{"compound": "In2TeS", "space_group": "Pmn21", "system": "uniaxial [001] strain of +2%", "method": "r²SCAN", "maximum first-shell S–neighbour separation r_max [Å]": 2.611, "average lateral strain [%]": -1.274}
{"compound": "Ga2AsSb", "space_group": "P-4m2", "system": "biaxially strained by +1.5% in the (001) plane", "method": "r²SCAN", "calculated electronic band gap [eV]": 0.31, "expt.": "unstrained GaAs0.5Sb0.5 (alloy, F-43m): band gap 0.81 eV"}
{"compound": "Cu2CrScO4", "space_group": "C2/m", "method": "r²SCAN", "magnetic moment [Bohr magnetons per atom]": 0.00}
{"compound": "AgInSb", "space_group": "Fmmm", "method": "vdW-DF-C09", "DOS within ~0.2 eV of EF [states/eV per atom]": 0.436}
{"compound": "copper indium selenide", "space_group": "P3m1", "method": "LDA", "remark": "doubtful: it includes the strain energy of another functional's geometry", "E_form [eV per atom]": -0.33, "expt.": "CuInSe2 (I-42d): formation enthalpy -200 kJ/mol"}
{"compound": "LiC2S2", "space_group": "C2/m", "method": "vdW-DF3-opt1", "average electron effective mass [m₀]": 0.50}
{"compound": "CaCdSi2N4", "space_group": "I-4", "method": "PBEsol", "E_form [eV per atom]": -1.01}
{"compound": "IrWO4", "space_group": "I41md", "method": "PBEsol+SOC", "DOS within ~0.4 eV of EF [states/eV per atom]": 0.450, "largest on-site spin moment [Bohr magnetons]": 0.000}
{"compound": "Sr3Lu2Ag2O5Se2", "space_group": "I4/mmm", "method": "PBEsol", "elastic stiffness c13 [GPa]": 52.62, "elastic stiffness c33 [GPa]": 111.6, "elastic stiffness c44 [GPa]": 34.26, "ν (Hill average)": 0.314, "polycrystalline longitudinal sound velocity [km s⁻¹]": 4.356, "polycrystalline transverse sound velocity [km s⁻¹]": 2.270}
{"compound": "KTl2TaSe4", "space_group": "I-42m", "method": "LDA", "average electron effective mass [m₀]": 0.93}
{"compound": "CsAgAlF6", "space_group": "C2", "method": "PBEsol", "lowest zone-center optical phonon frequency (negative if imaginary) [cm^-1]": 25.87}
{"compound": "TaRuFeZn", "space_group": "F-43m", "method": "PBEsol", "elastic stiffness c12 [GPa]": 193.1, "elastic stiffness c44 [GPa]": 122.0, "largest on-site spin moment [Bohr magnetons]": 0.683, "ν (Hill average)": 0.325, "polycrystalline longitudinal sound velocity [km s⁻¹]": 5.370, "polycrystalline transverse sound velocity [km s⁻¹]": 2.735}
{"compound": "Cd2Hg3STe4", "space_group": "Cm", "method": "mBJ", "direction-averaged hole mass mh (harmonic mean) [m₀]": 0.162}
{"compound": "Na2H4O2BrI", "space_group": "Pmm2", "method": "r²SCAN", "crystallographic density Dx [g/cm³]": 2.757, "mean nearest-neighbour distance [Å]": 1.561, "lattice parameter a [Å]": 4.403, "lattice constant b [Å]": 7.015, "c-axis lattice parameter [Å]": 5.631, "Na–neighbour distance averaged over the 2 closest atoms [Å]": 2.372}
{"compound": "VCr3", "space_group": "Fm-3m", "method": "r²SCAN", "DOS within ~0.2 eV of EF [states/eV per atom]": 0.521, "mean Fermi speed [10⁵ m/s]": 5.452, "polycrystalline shear modulus in the Voigt-Reuss-Hill approximation [GPa]": 107.8, "polycrystalline Young's modulus (Hill) [GPa]": 284.6, "elastic stiffness c11 [GPa]": 502.8, "elastic stiffness c12 [GPa]": 144.6}
{"compound": "L10 FePt", "space_group": "P4/mmm", "system": "+2% uniaxial strain along [100]", "method": "PBEsol", "magnetic moment [Bohr magnetons per atom]": 1.63, "expt.": "unstrained FePt (P4/mmm): net moment 1.7 μB/atom"}